Calculations on CoPt₃Cu₃ (space group Imm2) ((001) in-plane biaxial strain of +2.25%) with DFT-PBEsol yield a longest distance from Co to its first shell of neighbours of 2.724 Å and a strain normal to the (001) plane of -2.287 %. With DFT-PBEsol, we obtain for SnZnSeTe (space group Pm) ((001) in-plane biaxial strain of -1%) a volume of 27.5 Å³/atom. Calculations on HfZrTi₂O₈ (space group C222) (-3% [010] uniaxial strain) with DFT-r2SCAN yield a volume of 12.6 Å³/atom. Calculations on KGaSe₂ (space group I-42d) with PBEsol+D3 yield a hole mass (harmonic mean over directions) of 0.526 m_e. Calculations on CrPbSTe (space group R3m) with MACE-MPA-0 (machine-learned potential) (remark: not the ground state; doubtful: it relaxed to a cell whose proportions differ from the given one's by over 8%) yield an energy of formation of -0.31 eV/atom. Calculations on Li₂LaAl (space group Fm-3m) with DFT-PBE yield a density of 3.506 g/cm³, a mean distance to the nearest neighbour of 3.024 Å, a lattice constant a of 6.983 Å and a mean distance from the Al site to its 8 nearest neighbours of 3.024 Å. With DFT (LDA), we obtain for Al₄Te₂SeS (space group P3m1) (at 0.5 GPa) a volume of 25.4 Å³/atom. Calculations on Ru₂Co₃Au₃ (space group P4mm) (+2% [100] uniaxial strain) with MACE-MPA-0 (machine-learned potential) yield an energy relative to the unstrained cell of 1.958 meV/atom and a uniaxial stress, positive in tension of 2.175 GPa. With HSE06@PBE, we obtain for HfSe₂ (space group P6₃mc) a computed band gap of 1.13 eV. Experimentally, HfSe2 (P-3m1) has a band gap of 1.1 eV. With DFT (LDA), we obtain for Hf2RhGa (space group Pmmm) (on the lattice of Ti2RhGa) a density of states within about 0.2 eV of the Fermi level of 0.693 states/eV per atom and a mean Fermi velocity of 4.454 10⁵ m/s. Calculations on Cd₂ZnSeTe₂ (space group P3m1) ((10-10) in-plane biaxial strain of +1.6%) with DFT-PBEsol yield a lattice constant c of 21.98 Å, a density of 5.659 g/cm³, a mean distance to the nearest neighbour of 2.656 Å, a shortest distance from Cd to its first shell of neighbours of 2.645 Å, a longest distance from Cd to its first shell of neighbours of 2.835 Å and a strain normal to the (10-10) plane of -1.628 %. With PBE+U, we obtain for RbCrSe₂O₈ (space group P-3m1) a largest spin moment on one atom of 2.900 μB. With DFT (LDA), we obtain for LiF a computed smallest direct gap of 9.018 eV. In the lab, LiF (Fm-3m) shows a band gap of 13.6 eV (NaCl structure). With PET-MAD-S 1.6 (machine-learned potential), we obtain for a nanosheet of InS (uniaxially strained in-plane by +3.2%, normal to a shortest lattice vector) an energy relative to the unstrained cell of 5.682 meV/atom and a uniaxial stress, positive in tension of 1.713 N/m. With DFT-PBE, we obtain for Al a volume of 16.4 Å³/atom. Measurements on Al (Fm-3m) find a volume of 16.60 Å³/atom (diffraction). With MS2, we obtain for InLiSe (space group P4/mmm) (remark: doubtful) a mean Fermi velocity of 7.250 10⁵ m/s. Calculations on Sc3AlN4 (space group P-6m2) with GLLB-SC yield a computed smallest direct gap of 3.263 eV. Calculations on VNb₂CN₂ (space group Immm) with DFT (LDA) (remark: doubtful) yield an energy of formation of -1.28 eV/atom. Calculations on ordered Ge₁.₅Si₁.₅N₄ (space group Imm2) ((100) in-plane biaxial strain of +2.25%, no out-of-plane cell relaxation) with DFT-PBE yield a mean electron mass of 0.42 m_e. With PET-OMat-S (machine-learned potential), we obtain for Ni3Cu3Sn2 (space group Pm) an energy of formation of -0.09 eV/atom. Calculations on HfSnS₄ (space group P-3m1) with r²SCAN+rVV10 yield a computed smallest direct gap of 1.946 eV. Calculations on ordered Ge₀.₅Si₀.₅O₂ (space group Imm2) with DFT-PBEsol yield a density of 5.233 g/cm³, a mean distance to the nearest neighbour of 1.809 Å, a lattice constant a of 6.106 Å, a lattice constant b of 6.128 Å and a lattice constant c of 11.17 Å. With DFT-HSE06, we obtain for a nanosheet of Sb₂OS₂ (uniaxially strained in-plane by +1.2%, normal to a shortest lattice vector) a computed band gap of 2.76 eV. Calculations on a nanosheet of CrPS₄ with PBE+U yield a net moment of 0.50 μB/atom.